PET-OMat-S (machine-learned potential) predicts that tetragonal Fe₂CuSr₃O₆ in P4/mmm, #123 (biaxially strained by +0.8% in the (001) plane) has a strain energy per atom of 1.520 meV atom⁻¹ and an average in-plane stress (σ_xx + σ_yy)/2 (tensile > 0) of 2.160 GPa.
MACE-MPA-0 (machine-learned potential) gives BaCdAlSi2 in P3m1 a compression modulus of 44 GPa.
r2SCAN meta-GGA predicts that tetragonal CuTh₂ in I4/mcm, #140 (using the Th₂Au cell parameters) (remark: without LO-TO splitting) has a highest Γ-point phonon frequency of 111 cm⁻¹.
SevenNet-0 (machine-learned potential) predicts that orthorhombic GaB₃As₄ in Pmm2, #25 has a Debye temperature from elastic constants of 381.5 K.
PET-MAD-S 1.6 (machine-learned potential) gives orthorhombic BAl₂P₂As in Imm2, #44 a volume per atom of 18.2 Å³/atom.
PBE+D3(BJ) predicts that orthorhombic Al₅NP₄ in Imm2, #44 has a computed smallest valence-to-conduction band gap at the same k-point of 0.610 eV.
PET-OMat-S (machine-learned potential) gives Au4PbSiP4 in Amm2 a volume per atom of 20.8 Å³/atom.
DFT (PBEsol) gives monoclinic ordered Sn₀.₁₂₅Si₀.₈₇₅C in Cm, #8 (+4.5% [001]/[010] shear strain) a CBM effective mass of 0.35 m_e.
rev-vdW-DF2 gives trigonal Ge₃Br₂I₄ in P3̄m1, #164 (biaxially strained by +1% in the (0001) plane) a strain along the (0001) plane normal of -0.788 %.
DFT (PBEsol) predicts that orthorhombic CoFeB₂ in Amm2, #38 has a magnetic moment per atom of 0.17 Bohr magnetons per atom.
r2SCAN meta-GGA gives trigonal Al₅GaN₃As₃ in P3m1, #156 a ρ of 4.063 g/cm^3, an average nearest-neighbor distance of 2.079 angstrom, an a-axis lattice constant of 3.533 angstrom, a length of lattice vector c of 17.82 angstrom and a ⟨d_NN⟩ (N site, 4-fold coordination) of 2.054 angstrom.
r2SCAN meta-GGA predicts that tetragonal RuZrSr₂O₆ in I4/m, #87 has a formation energy from the elements of -2.87 eV atom⁻¹.
DFT (PBE) predicts that rock-salt GaN in Fm-3m has a volume per atom of 9.7 Å³/atom. In the lab, GaN (P63mc) shows a volume of 11.52 Å³/atom (diffraction).
SevenNet-0 (machine-learned potential) predicts that ZrMo3Fe3Si6 in Cmm2 (remark: not the ground state) has a volume per atom of 14.3 Å³/atom.
DFT-LDA predicts that cubic Mn (manganese metal) in Fm3̄m, #225 (remark: doubtful) has a stiffness matrix element C44 of 187.6 GPa, a Poisson's ratio (Hill) of 0.316, an isotropic aggregate V_P of 7.580 km/s, a v_t (polycrystal) of 3.934 km/s and a Debye temperature from elastic constants of 606.7 K. Experimentally, Mn (A12, I-43m) has a transverse speed of sound of 3280 m/s. Experimentally, Mn (I-43m) has a Debye temperature of 409 K (calorimetric, low-temperature limit). Experimentally, Mn (cubic) has a Poisson's ratio of 0.24. Experimentally, Mn (α, I-43m) has a longitudinal speed of sound of 5560 m/s (293 K).
PBE+D3(BJ) predicts that trigonal VScI₆ in P3̄1m, #162 has a volume per atom of 35.6 Å³/atom.
DFT (PBEsol) gives L10 FePt in P4/mmm an a-axis lattice constant of 2.684 angstrom, a length of lattice vector c of 3.720 angstrom, a ρ of 15.55 g/cm^3 and an average nearest-neighbor distance of 2.657 angstrom. When FePt (P4/mmm) is measured, a = 2.722, c = 3.7 Å (diffraction). When FePt (tetraferroplatinum, P4/mmm) is measured, the density is 15.07 g/cm³.
r2SCAN meta-GGA predicts that rhombohedral AlHfC₂ in R3̄m, #166 has a ρ of 8.511 g/cm^3, an average nearest-neighbor distance of 2.225 angstrom, an a-axis lattice constant of 3.215 angstrom, a length of lattice vector c of 15.00 angstrom and a ⟨d_NN⟩ (Al site, 6-fold coordination) of 2.212 angstrom.
DFT-LDA predicts that cubic Bi₂O₃ (bismuth trioxide) in Pn3̄m, #224 (remark: doubtful) has a DOS within ~0.2 eV of E_F of 0.380 states/eV per atom.
DFT (PBE) gives monoclinic ordered Hf₀.₅Zr₀.₅O₂ in Pc, #7 (biaxially strained by +1% in the (100) plane) a maximum first-shell bond length around zirconium of 2.334 angstrom and a strain along the (100) plane normal of -0.623 %.
PBEsol+U predicts that cubic ordered BaZr₀.₅Ti₀.₅O₃ in Fm3̄m, #225 (at a pressure of 6 GPa) (remark: doubtful: it includes the strain energy of another functional's geometry) has an enthalpy relative to the Pmm2 phase of -24.96 meV atom⁻¹.
DFT-LDA gives monoclinic HfGe₂SiO₈ in C2/m, #12 a formation energy from the elements of -2.66 eV atom⁻¹.
LDA (VWN) predicts that cubic MgZr₃ in Pm3̄n, #223 (remark: doubtful) has a DOS within ~0.2 eV of E_F of 1.049 states/eV per atom.
DFT (PBE) predicts that PbFCl-type SrFCl (remark: without LO-TO splitting) has a highest Γ-point phonon frequency of 298 cm⁻¹.
DFT (PBE) gives HfTi3Si4 in Pmmm (+1.5% biaxial strain in the (010) plane) a volume per atom of 15.6 Å³/atom.
DFT-LDA gives trigonal ordered SnSSe₀.₅Te₀.₅ in P3m1, #156 (biaxially strained by -0.75% in the (0001) plane) a DOS within ~0.2 eV of E_F of 0.227 states/eV per atom, a strain energy per atom of 1.035 meV atom⁻¹ and an average in-plane stress (σ_xx + σ_yy)/2 (tensile > 0) of -0.895 GPa.
PET-MAD-S 1.6 (machine-learned potential) gives orthorhombic MoTiSi₂ in Pmmm, #47 a lowest zone-centre optic mode frequency (negative when imaginary) of -107.2 cm⁻¹.
DFT (PBE) predicts that trigonal HfZr₂O₆ in P3̄m1, #164 (at a pressure of 7.5 GPa) has a lowest zone-centre optic mode frequency (negative when imaginary) of 96.32 cm⁻¹.
PET-OMat-S (machine-learned potential) predicts that dhcp Al in P63/mmc (+1% biaxial strain in the (0001) plane) has a volume per atom of 16.6 Å³/atom. When unstrained Al (Fm-3m) is measured, the volume is 16.60 Å³/atom (diffraction).
DFT (PBE) gives rock salt titanium mononitride in Fm3̄m, #225 (at a pressure of 9 GPa) a computed electronic band gap of 0.00 eV. As measured, TiN (rock-salt (B1), Fm-3m) at ambient pressure has a band gap of 0 eV (a metal, no gap).
DFT (PBEsol) predicts that tetragonal AlSc₂YN₄ in I4̄m2, #119 (biaxially strained by +1.5% in the (001) plane) has a strain along the (001) plane normal of -0.804 %.
DFT (PBEsol) gives a two-dimensional structure of SnBi₂CdS₆ (remark: doubtful) a conduction band minimum below the vacuum level of 5.41 eV.